Calculated properties

At the r2SCAN meta-GGA level, GaAl6BN8 in F-43m shows an a-axis length of 8.609 Å. According to r2SCAN meta-GGA, Zr2Ti3NbN6 in Pm has an a-axis length of 5.383 Å, a b-axis length of 3.095 Å and a lattice parameter c of 7.625 Å. According to HSE06 hybrid DFT, LiBaP in P63/mmc has an a-axis length of 4.497 Å, a lattice parameter c of 8.685 Å, a mass per unit volume of 3.825 g/cm³, a mean nearest-neighbour distance of 2.859 Å and a closest atom–atom distance of 2.597 Å. Experimentally, LiBaP (P63/mmc) has a = 4.5, c = 8.605 Å (diffraction cell quoted from ICSD 416890). According to r2SCAN meta-GGA, strontium on the ytterbium site (SrYb) in YbOs2 in P63/mmc (1 in 12) has an a-axis length of 5.278 Å, a lattice parameter c of 8.734 Å, an average bond length at the dopant site (16 nearest neighbors) of 3.176 Å and a relative change in mean atomic volume of 0.782 %. According to r²SCAN+D3(BJ), P substituting for Se (site 2 of 3) in Re2SSe3 in P-1 (1 in 18) has an a-axis length of 6.559 Å, a b-axis length of 6.602 Å, a lattice parameter c of 6.708 Å, an average bond length at the dopant site (3 nearest neighbors) of 2.435 Å and a relative change in mean atomic volume of -0.082 %. According to DFT (PBEsol), ruthenium on the cobalt site (RuCo) (site 2 of 3) in RhCo7 in P-6m2 (1 in 21) has an a-axis length of 5.020 Å, a lattice parameter c of 4.023 Å, an average bond length at the dopant site (12 nearest neighbors) of 2.518 Å and a relative change in mean atomic volume of 0.828 %. At the r2SCAN meta-GGA level, O substituting for C in Zr3CN2 in P-6m2 (1 in 6) shows an a-axis length of 3.213 Å, a lattice parameter c of 16.56 Å, an average bond length at the dopant site (6 nearest neighbors) of 2.341 Å and a relative change in mean atomic volume of -0.577 %. At the r²SCAN+D3(BJ) level, Ta2Se in P4/nmm shows an a-axis length of 3.366 Å, a lattice parameter c of 9.913 Å, a mass per unit volume of 13.03 g/cm³, a mean nearest-neighbour distance of 2.720 Å and an average bond length from Se to its 5 closest atoms of 2.701 Å. Experimentally, it has a = 3.375, c = 9.832 Å. According to HSE06 hybrid DFT, BaSnS3 in Pnma has an a-axis length of 8.596 Å, a b-axis length of 3.940 Å, a lattice parameter c of 14.60 Å, a mass per unit volume of 4.734 g/cm³, a mean nearest-neighbour distance of 2.649 Å and a closest atom–atom distance of 2.445 Å. Experiment gives it a = 8.53, b = 3.93, c = 14.52 Å (on the paper's own axes). Experiment gives BaSnS3 (monoclinic) a density of 4.14 g/cm³ (experimental). At the r2SCAN meta-GGA level, Ag substituting for Cu in Cu2ZnSiSe4 in Pmn21 (1 in 8) shows an a-axis length of 7.754 Å, a b-axis length of 6.829 Å, a lattice parameter c of 6.494 Å, an average bond length at the dopant site (4 nearest neighbors) of 2.593 Å and a relative change in mean atomic volume of 1.711 %. According to r2SCAN meta-GGA, La2NiSb in Pnma has an a-axis length of 8.272 Å, a b-axis length of 4.591 Å, a lattice parameter c of 11.74 Å, a mass per unit volume of 6.825 g/cm³, a mean nearest-neighbour distance of 2.722 Å and a closest atom–atom distance of 2.578 Å. Measurements on La2NiSb (Pnma) find a = 8.256, b = 4.522, c = 11.955 Å (powder and single-crystal X-ray diffraction, on the paper's own axes). At the r2SCAN meta-GGA level, PtNi5Ga2 in I4/mmm shows an a-axis length of 5.106 Å and a lattice parameter c of 7.282 Å. According to r2SCAN meta-GGA, titanium on the manganese site (TiMn) in ScMnPd6 in P4/mmm (1 in 4) has an a-axis length of 3.942 Å, a lattice parameter c of 7.900 Å, an average bond length at the dopant site (12 nearest neighbors) of 2.755 Å and a relative change in mean atomic volume of -0.086 %. According to r2SCAN meta-GGA, copper on the ruthenium site (CuRu) (next to 3 Pt and 9 Ru) in Ru5Pt in P-62m (1 in 30) has an a-axis length of 4.705 Å, a lattice parameter c of 4.299 Å, an average bond length at the dopant site (12 nearest neighbors) of 2.692 Å and a relative change in mean atomic volume of -0.183 %. According to r2SCAN meta-GGA, indium on the zinc site (InZn) in ZnAl3 in C2/m (1 in 9) has an a-axis length of 4.904 Å, a b-axis length of 2.823 Å, a lattice parameter c of 9.313 Å, an average bond length at the dopant site (12 nearest neighbors) of 2.886 Å and a relative change in mean atomic volume of 1.857 %. At the r2SCAN meta-GGA level, a free-standing 2D crystal of PdSnSe3 shows an a-axis length of 3.831 Å, a b-axis length of 6.604 Å and a thickness excluding van der Waals radii of 6.362 Å. According to r2SCAN meta-GGA, Ti substituting for V in A15 V3As in Pm-3n (1 in 24) has an a-axis length of 4.717 Å, an average bond length at the dopant site (14 nearest neighbors) of 2.757 Å and a relative change in mean atomic volume of 0.828 %. At the r2SCAN meta-GGA level, Ca2GeP2 in Cmc21 shows an a-axis length of 3.815 Å, a b-axis length of 19.00 Å, a lattice parameter c of 6.204 Å, a mass per unit volume of 3.171 g/cm³, a mean nearest-neighbour distance of 2.592 Å and a closest atom–atom distance of 2.357 Å. According to HSE06 hybrid DFT, BeAg2SiTe4 in I-4 has an a-axis length of 6.257 Å, a lattice parameter c of 11.44 Å, a mass per unit volume of 5.658 g/cm³, a mean nearest-neighbour distance of 2.545 Å and an average bond length from Te to its 4 closest atoms of 2.643 Å. At the r2SCAN meta-GGA level, Mo2Ru3Ni3 in P-6m2 shows an a-axis length of 5.348 Å and a lattice parameter c of 4.166 Å. According to r2SCAN meta-GGA, hydrogen on the oxygen site (HO) (5-fold site) in BaAl2O4 in P6322 (1 in 24) has an a-axis length of 5.245 Å, a lattice parameter c of 8.727 Å, an average bond length at the dopant site (2 nearest neighbors) of 1.795 Å and a relative change in mean atomic volume of -0.291 %. According to r2SCAN meta-GGA, Cd substituting for Tl (site 1 of 2) in FrTl3I4 in Cmmm (1 in 12) has an a-axis length of 10.31 Å, a b-axis length of 14.51 Å, a lattice parameter c of 5.096 Å, an average bond length at the dopant site (6 nearest neighbors) of 3.344 Å and a relative change in mean atomic volume of -1.341 %. At the DFT (PBEsol) level, gallium on the lead site (GaPb) in Pb2CdS2Se in I4/mmm (1 in 10) shows an a-axis length of 4.094 Å, a lattice parameter c of 17.47 Å, an average bond length at the dopant site (6 nearest neighbors) of 2.755 Å and a relative change in mean atomic volume of -0.825 %. At the r2SCAN meta-GGA level, GaAl5P3As3 in Pm shows an a-axis length of 6.820 Å, a b-axis length of 3.941 Å and a lattice parameter c of 9.650 Å. At the DFT (PBEsol) level, Pb substituting for V in VPd3 in Pm-3m (25% Pb) (remark: not the ground state) shows an a-axis length of 3.888 Å, an average bond length at the dopant site (12 nearest neighbors) of 2.818 Å and a relative change in mean atomic volume of 4.001 %. At the r2SCAN meta-GGA level, Zr2V3Pt in P63/mmc shows an a-axis length of 5.122 Å, a lattice parameter c of 8.762 Å, a mass per unit volume of 8.847 g/cm³, a mean nearest-neighbour distance of 2.679 Å and a closest atom–atom distance of 2.464 Å. At the r2SCAN meta-GGA level, TaVSi in Pnma shows an a-axis length of 6.524 Å, a b-axis length of 3.382 Å, a lattice parameter c of 7.871 Å, a mass per unit volume of 9.942 g/cm³, a mean nearest-neighbour distance of 2.483 Å and a closest atom–atom distance of 2.427 Å. At the r2SCAN meta-GGA level, gold on the platinum site (Au_Pt) (site 2 of 2) in VWPt6 in P-6m2 (1 in 18) shows an a-axis length of 5.493 Å, a lattice parameter c of 4.603 Å, an average bond length at the dopant site (12 nearest neighbors) of 2.798 Å and a relative change in mean atomic volume of 0.556 %. According to r2SCAN meta-GGA, LaAg5F8 in I-4m2 has an a-axis length of 7.571 Å and a lattice parameter c of 7.461 Å. According to r2SCAN meta-GGA, In3Ga2P4Sb in P1 has an a-axis length of 4.141 Å, a b-axis length of 5.864 Å and a lattice parameter c of 10.93 Å. According to r²SCAN+D3(BJ), cadmium on the indium site (CdIn) in InSiTe3 in P-31m (1 in 6) has an a-axis length of 7.055 Å, a lattice parameter c of 7.203 Å, an average bond length at the dopant site (6 nearest neighbors) of 3.032 Å and a relative change in mean atomic volume of -0.653 %. At the r2SCAN meta-GGA level, V4Mo3 in R-3m shows an a-axis length of 4.288 Å, a lattice parameter c of 18.68 Å, a mass per unit volume of 8.233 g/cm³, a mean nearest-neighbour distance of 2.619 Å and a closest atom–atom distance of 2.611 Å.